{"compound": "GeSiO4", "space_group": "C2221", "system": "+2% uniaxial strain along [001]", "method": "GLLB-SC", "calculated direct gap Eg,dir [eV]": 7.734}
{"compound": "silver thiophosphate (Ag3PS4)", "space_group": "Pmn21", "method": "r2SCAN", "calculated direct gap Eg,dir [eV]": 1.592, "experimental value": "optical gap 2.43 eV (at room temperature, by diffuse reflectance)"}
{"compound": "tungsten sulfoselenide (WSeS)", "space_group": "Cm", "system": "under biaxial strain of -1% in the (001) plane", "method": "HSE06@PBE", "calculated direct gap Eg,dir [eV]": 2.014, "experimental value": "WSeS (alloy, P63/mmc): optical gap 1.77 eV (1 layer, micro-photoluminescence peak)"}
{"compound": "PbSnO3", "space_group": "I4/m", "method": "PBEsol+U", "calculated direct gap Eg,dir [eV]": 1.638, "experimental value": "PbSnO3 (Fd-3m): band gap 2.8 eV (powder, UV-vis diffuse reflectance)"}